According to HSE06@PBE, a sheet of Sn4S5Se3 (P3m1) (1 layer) has a calculated smallest direct gap of 1.683 eV. As measured, bulk SnS1.25Se0.75 (alloy, P-3m1) has an optical gap of 1.71 eV (300 K, piezoreflectance).

According to PBE+D3(BJ), trigonal MgCdSe₂ (P3m1) has a calculated smallest direct gap of 1.311 eV.

At the HSEsol level, a 2D sheet of monoclinic WMoO₄ (Cm) (3 layers) shows a calculated smallest direct gap of 2.258 eV.

According to PW91, ScGaN2 (P3m1) has a calculated smallest direct gap of 2.335 eV.